Computed values

Formula, Space group, System, experimental value, Method, Remark, Result
Zr8AlIn, No. 83, -, -, DFT (LDA), doubtful: it includes the strain energy of another functional's geometry, E_f -0.2 eV atom⁻¹
YAlWO6, No. 149, -, -, PET-OMAD-S+D3(BJ) (machine-learned potential), -, bulk modulus K 166 GPa
Ca4AgZn, P4/mmm, -, -, HSEsol, -, DOS near EF (about ±0.2 eV) 0.731 states/eV per atom
AgCuAl4, No. 124, -, -, vdW-DF-cx, -, computed electronic band gap 0.0 eV
CuAl2AsTe2, No. 119, -, -, DFT (LDA), -, lowest zone-centre optic mode frequency (negative when imaginary) 54.81 cm^-1
epsilon-TiO, -, "-2.4% biaxial strain in the (10-10) plane, other dimensions held", -, PET-MAD-S 1.6 (machine-learned potential), without LO-TO splitting, maximum zone-center phonon frequency (no LO-TO splitting) 632 cm^-1
MgSnF6, No. 149, -, -, PBEsol+D3(BJ), -, atomic volume 12 Å3/atom
K2HgSnTe4, No. 121, -, -, DFT (LDA), -, E_f -0.6 eV atom⁻¹
BaSbO3, R-3, -1.5% biaxial strain in the (11-20) plane, "unstrained BaSbO3 (breathing-distorted cubic perovskite, Fm-3m): highest zone-centre phonon = 672 cm⁻¹ (powder, Raman scattering)", hybrid DFT (HSE06), without LO-TO splitting, maximum zone-center phonon frequency (no LO-TO splitting) 659 cm^-1
NaIrTe2, No. 194, -, -, hybrid DFT (HSE06), doubtful: it includes the strain energy of another functional's geometry, E_f -0.6 eV atom⁻¹
NbCo4Ag, No. 216, -, -, PBEsol+SOC, -, DOS near EF (about ±0.2 eV) 1.412 states/eV per atom; maximum site-projected spin moment 0.869 μB; maximum on-site orbital magnetic moment (absolute value) 0.060 μB
InSnSb, No. 156, -0.75% uniaxial strain along [0001], -, HSEsol+SOC, -, DOS near EF (about ±0.2 eV) 0.303 states/eV per atom; ΔE vs. the undeformed cell 0.259 meV atom⁻¹; uniaxial stress (tension positive) -0.297 GPa
Cd2PbSSeTe, No. 107, -, -, PET-MAD-S 1.6 (machine-learned potential), without LO-TO splitting, maximum zone-center phonon frequency (no LO-TO splitting) 181 cm^-1
ilmenite-type LiNbO3, No. 148, -, LiNbO3 (R3c): band gap = 3.88 eV (UV absorption edge), hybrid DFT (HSE06), -, computed electronic band gap 5.6 eV
Ba2LiAuAs2, No. 187, -2% biaxial strain in the (10-10) plane, -, PET-OMat-S (machine-learned potential), -, atomic volume 27 Å3/atom
Ta2Nb2AsN3, Pmm2, -, -, HSEsol, -, computed smallest direct gap 0.769 eV
Au8Sn, No. 139, on the lattice of Pt8Sn, -, DFT (r2SCAN), -, mean NN distance 2.801 Å; average distance from the Au site to its 12 nearest neighbors 2.810 Å
MnNi3S4, No. 215, -0.75% biaxial strain in the (110) plane, -, PET-OMat-S (machine-learned potential), without LO-TO splitting, maximum zone-center phonon frequency (no LO-TO splitting) 427 cm^-1
SrCu2, Fd-3m, -, -, DFT (r2SCAN), -, mass per unit volume 6.161 g/cm3; mean NN distance 2.892 Å; a-axis length 7.736 Å; average distance from the Cu site to its 6 nearest neighbors 2.735 Å
TiZrAg, No. 107, -, -, optB88-vdW, -, DOS near EF (about ±0.2 eV) 0.845 states/eV per atom; ⟨vF⟩ 3.016 10⁵ m/s
LaPt3Al2, No. 191, +6.75% shear strain between [0001] and [11-20], -, hybrid DFT (HSE06), -, computed electronic band gap 0.0 eV
Ga3AlPSb3, No. 25, -, -, DFT (r2SCAN), -, CBM effective mass 0.15 m0
Li2Zn2AsP, Cm, -, -, DFT (PBEsol), -, G_VRH 42.49 GPa; Young's modulus (Voigt–Reuss–Hill average) 105.2 GPa; maximum zone-centre vibrational frequency of the computational cell 337.4 cm^-1; mixing energy relative to LiZnAs and LiZnP in the P63mc structure 3.618 meV atom⁻¹; ν (Hill average) 0.238; aggregate compressional wave velocity VP 5.250 km/s
HfTa2O7, No. 205, -, -, r2SCAN+D3(BJ)-ATM, -, computed smallest direct gap 4.786 eV